First-principles data

Crystal & Space group & Functional & Result & measured \\
\hline
BiCuPtSe3 & #19 & r2SCAN & calculated minimum direct band gap 0.52 eV; calculated band gap with SOC 0.31 eV & - \\
C14H15ClO2S & #2 & HSE06 & calculated minimum direct band gap 4.40 eV; calculated band gap with SOC 4.33 eV & - \\
BeO6Si2Zn & #72 & HSE06 & calculated minimum direct band gap 6.44 eV; calculated band gap with SOC 5.99 eV & - \\
Co2CuLa3O9 & #165 & r2SCAN+U & calculated minimum direct band gap 0.74 eV & - \\
C8H24O4P2S & #137 & HSE06 & calculated minimum direct band gap 5.79 eV; calculated band gap with SOC 5.79 eV & - \\
Li2CuO2F & C2/m & HSE06 & calculated minimum direct band gap 2.92 eV; calculated band gap with SOC 2.50 eV & - \\
AgGaSe2 & #31 & HSE06 & calculated minimum direct band gap 0.17 eV; calculated band gap with SOC 0.07 eV; calculated minimum direct band gap with spin-orbit coupling 0.16 eV & AgGaSe2 (I-42d): band gap = 1.83 eV; AgGaSe2 (chalcopyrite, I-42d): band gap = 1.8 eV (298 K, direct) \\
Cs3Tl2NpCl9 & P-3m1 & r2SCAN+rVV10 & calculated minimum direct band gap 0.96 eV; calculated band gap with SOC 0.91 eV & - \\
Ba3S4Se3V2 & #173 & r2SCAN+rVV10 & calculated minimum direct band gap 0.33 eV & - \\
CsV3O(PO4)(P2O7)2 & Cm & HSE06 & calculated minimum direct band gap 2.58 eV & - \\
C6H5O2N & #2 & HSE06 & calculated minimum direct band gap 4.35 eV; calculated band gap with SOC 4.33 eV & - \\
LiO2RbZn & #119 & HSE06 & calculated minimum direct band gap 4.03 eV; calculated band gap with SOC 3.93 eV & - \\